1. KBa3CdAsS3 [R3m, #160]: r2SCAN bulk modulus 31 GPa
2. zirconium niobium vanadium silicide Zr2NbVSi2 [P-4m2, #115]: r2SCAN bulk modulus 159 GPa
3. beryllium tin phosphide BeSnP2 [Pna2_1, #33]: r2SCAN+rVV10 bulk modulus 81 GPa
4. Ca12CoMn3Zr16O48 [P1, #1]: r2SCAN bulk modulus 143 GPa
5. lanthanum(III) molybdate [C2/c, #15]: r2SCAN bulk modulus 59 GPa
6. Nb2RuPt [P4/mmm]: r2SCAN bulk modulus 248 GPa
7. monoclinic gallium sesquisulfide [Cc, #9]: r2SCAN+rVV10 bulk modulus 42 GPa [measured: bulk modulus 49 GPa (powder, high-pressure X-ray diffraction data of Lai et al.)]
8. Na2Si2O5 [P2/c]: r2SCAN bulk modulus 55 GPa
9. KSc11Se16 [R-3m]: r2SCAN bulk modulus 25 GPa
10. TaTeCl3 [P2/c, #13]: r2SCAN bulk modulus 10 GPa
11. CsTa6Te12 [P-1]: r2SCAN+rVV10 bulk modulus 19 GPa
12. Mg6Cu16Si7 [Fm-3m]: PBEsol bulk modulus 124 GPa